First-principles data

HISS run on YIr₄Ga₆(001) slab (I4̄2m), 13.8 Å thick layer finished: electronic density of states near the Fermi level (within about 0.2 eV) = 0.438 states/eV per atom
r²SCAN+SOC run on PdTeI(001) slab (P4₂/mmc), 11.2 Å thick layer finished: E_vac − E_CBM = 5.41 eV
optB88-vdW run on CaScCuSe₃ (Cmcm), point defect Ni(Cu), sublattice concentration 1/6 finished: total magnetization of the cell = 0.988 Bohr magnetons, largest atomic spin magnetic moment = 0.571 Bohr magnetons
DFT (PBEsol) run on Ir₃Co₁₁ (P6̄m2) finished: electronic density of states near the Fermi level (within about 0.4 eV) = 1.162 states/eV per atom, degree of spin polarisation around EF = -21.74 %, polycrystalline shear modulus in the Voigt-Reuss-Hill approximation = 127.9 GPa, Hill-averaged Young's modulus = 328.9 GPa, c11 = 466.4 GPa, c12 = 199.0 GPa
DFT (PBEsol) run on WRh₂Co, (100) surface slab, ~8 Å thick ({0001} of the parent hexagonal lattice), outermost Co replaced by Cu finished: workfunction = 5.23 eV
HSE06 hybrid DFT run on silicon(IV) oxide (C2) finished: calculated widest gap in the density of states around EF = 7.548 eV, calculated E_gap (HOMO-LUMO) = 7.548 eV [observed: SiO2 (P3221): optical gap = 8.5 eV (the onset of absorption, not the exciton's peak, at 80 K, by optical absorption, on a single crystal)]
HSE06 hybrid DFT run on MgTiTa(110) slab (P4/nmm), 4.6 Å thick layer (remark: doubtful: it includes the strain energy of another functional's geometry) finished: surface formation energy = 1.79 J m-2
HSE06+D3(BJ) run on Zr₃SSe₄Te (P3m1), point defect P(S), sublattice concentration 1/4 finished: energy of substitution = 2.22 eV
SevenNet-l3i5 (machine-learned potential) run on Zr₂Pt₃Si₄ (Cmce) finished: polycrystalline shear modulus in the Voigt-Reuss-Hill approximation = 41.86 GPa, Hill-averaged Young's modulus = 115.9 GPa, ν_VRH = 0.384, polycrystalline longitudinal elastic wave velocity vl = 4.673 km s⁻¹, isotropic aggregate VS = 2.027 km s⁻¹, θD from the mean sound velocity = 270.9 K
DFT (PBEsol) run on Zr2Ni4ZnAl (P-3m1) finished: c33 = 248.6 GPa, c44 = 56.36 GPa, ν_VRH = 0.335, polycrystalline longitudinal elastic wave velocity vl = 5.685 km s⁻¹, isotropic aggregate VS = 2.830 km s⁻¹, θD from the mean sound velocity = 390.9 K
r²SCAN+rVV10 run on La₂FePdO₆ (R3̄), point defect Pt(Pd), sublattice concentration 1/4 (remark: not the ground state) finished: electronic density of states near the Fermi level (within about 0.4 eV) = 0.128 states/eV per atom, degree of spin polarisation around EF = -95.83 %, total magnetization of the cell = 16 Bohr magnetons, largest atomic spin magnetic moment = 3.774 Bohr magnetons
PBEsol+DMFT run on TiSn₃S₆Se₂ (R3̄m), point defect Sb(Se), sublattice concentration 1/4 finished: largest long-lived d-shell local moment in the paramagnetic state = 0.052 Bohr magnetons, maximum equal-time d-shell moment = 1.445 Bohr magnetons